| Crystal | Space group | Case | observed | Functional | Remark | Highest Γ-point phonon frequency [1/cm] |
|---|---|---|---|---|---|---|
| TiCu3Al4 | P4/mmm, #123 | - | - | GGA-PBEsol | without LO-TO splitting | 347 |
| AgTaTe3 | Cmcm, #63 | - | - | PET-OMat-S (machine-learned potential) | without LO-TO splitting | 189 |
| Rh3Ag2Sb | P-3m1, #164 | +2.4% biaxial strain parallel to (0001) | - | PET-OMAD-S (machine-learned potential) | without LO-TO splitting | 226 |
| quaternary Heusler MnCoNiSn | F-43m, #216 | - | - | PET-OMat-S (machine-learned potential) | without LO-TO splitting | 225 |
| Ta2W3Mn | R-3m, #166 | - | - | HSE06 | doubtful; without LO-TO splitting | 366 |
| stannite-type Cu2ZnSiTe4 | - | -0.75% uniaxial strain parallel to [110] | - | r²SCAN | without LO-TO splitting | 349 |
| In3AlNP3 | Cm, #8 | +5.4% shear, axes [001] and [010] | - | MACE-MPA-0 (machine-learned potential) | without LO-TO splitting | 491 |
| TlSnCl3 | R-3, #148 | - | - | LDA | without LO-TO splitting | 240 |
| Mg2ScPd3 | P4/mmm, #123 | +3% uniaxial strain parallel to [110] | - | PET-OMAD-S (machine-learned potential) | without LO-TO splitting | 307 |
| BeCd3Te4 | P3m1, #156 | - | - | GGA-PBEsol | without LO-TO splitting | 452 |
| ZrTiTe4 | P2/m, #10 | -3% strain along the [001] axis, no transverse cell relaxation | - | HSE06+D3(BJ) | without LO-TO splitting | 290 |
| Ag2CdGeTe4 | I-42m, #121 | - | - | PET-MAD-S 1.6+D3(BJ) (machine-learned potential) | without LO-TO splitting | 221 |
| MgTiO3 | Cmcm, #63 | same cell size and shape as MgGeO3 | unstrained MgTiO3 (R-3): highest zone-centre phonon 714 cm⁻¹ (powder, 293 K, Raman spectroscopy) | r²SCAN | without LO-TO splitting | 788 |
| Ga5As2Sb3 | Imm2, #44 | - | - | PET-OMat-S (machine-learned potential) | without LO-TO splitting | 240 |
| SrZn2In | F-43m, #216 | - | - | r²SCAN | without LO-TO splitting | 163 |
| Cs4SiGeS6 | Cm | - | - | r²SCAN | without LO-TO splitting | 580 |